Calculated properties

WMoGeSi3 in Pm
functional: optB88-vdW
remark: doubtful: it includes the strain energy of another functional's geometry
formation energy per atom: -0.1 eV/atom

C15 CaRh₂, P = 5 GPa
functional: DFT-PBE
cell length a: 7.471 Å
ρ_calc: 7.834 g/cc
mean NN distance: 2.793 Å
minimum first-shell coordination distance d_min of Rh: 2.641 Å
first-shell Rh bond distance (max.): 2.641 Å
relative volume change: -3.625 %
experimental value: CaRh2 (C15, Fd-3m) at ambient pressure: a = 7.525 Å

CdZnSn₂O₆ in R3, R3 ordered phase, 100% dissimilar pairs
functional: DFT-PBE
cell length a: 5.480 Å
c-axis lattice parameter: 14.31 Å
ρ_calc: 6.841 g/cc
mean NN distance: 2.089 Å

InY₂AlN₄ in P3m1
functional: PW91
remark: doubtful
hole effective mass (harmonic mean over directions): 0.448 m_0

ZrNbSi₂ in Pm
functional: MACE-MPA-0 (machine-learned potential)
lowest zone-centre optic mode frequency (negative when imaginary): 83.61 cm^-1

TiO₂ (anatase)
functional: Buckingham (force field)
average volume per atom: 11 Å3/atom
experimental value: volume = 11.36 Å³/atom (diffraction)

TiTaVSi₆ in P2, (001)-plane biaxial strain: -3%, cell clamped out of plane
functional: SCAN
electronic DOS in a window of about ±0.2 eV centered on the Fermi energy: 0.246 states/eV per atom
strain energy per atom: 41.00 meV atom⁻¹
average in-plane stress (σxx + σyy)/2 (tensile > 0): -16.86 GPa

CuAl₄ in Ccce
functional: DFT-r2SCAN
electronic DOS in a window of about ±0.2 eV centered on the Fermi energy: 0.303 states/eV per atom

Al₅P₄As in I-4
functional: DFT-r2SCAN
remark: without LO-TO splitting
top zone-centre optical mode: 435 cm^-1

ZrTi2N3 in Cmcm
functional: MS2
remark: doubtful: it includes the strain energy of another functional's geometry
energy relative to the I4/mmm ordering: 1.357 meV atom⁻¹

MoZrCN in P4/mmm, in the HfZrCN lattice
functional: DFT-PBEsol
electronic DOS in a window of about ±0.2 eV centered on the Fermi energy: 0.552 states/eV per atom
mean carrier speed at the Fermi energy: 5.320 10⁵ m/s
Voigt–Reuss–Hill shear modulus: 137.1 GPa
VRH-averaged elastic modulus E: 335.7 GPa
C11: 390.9 GPa
C12: 121.3 GPa

GaN, P = 9 GPa
functional: DFT-PBE
relative volume change: -4.640 %

MoP in I41md
functional: DFT-PBEsol
K0: 239 GPa
experimental value: MoP (WC-type hexagonal, P-6m2): bulk modulus = 213 GPa (powder, 300 K, high-pressure synchrotron XRD)

Hf₃GeO₈ in Cm
functional: DFT-PBE
calculated minimum direct band gap: 3.340 eV

NiCo₂Te₄ in Fd-3m
functional: PET-OMat-S (machine-learned potential)
longitudinal sound speed in the polycrystalline material: 4.073 km s⁻¹
polycrystalline transverse sound velocity: 2.011 km s⁻¹
Debye temperature derived from elastic moduli: 242.8 K

FeI₂, nanosheet, biaxial in-plane strain ε = -1.2%
functional: RPBE
electronic DOS in a window of about ±0.2 eV centered on the Fermi energy: 1.346 states/eV per atom
near-EF spin polarization: -100 %
maximum spin magnetic moment on a single atom: 3.307 μ_B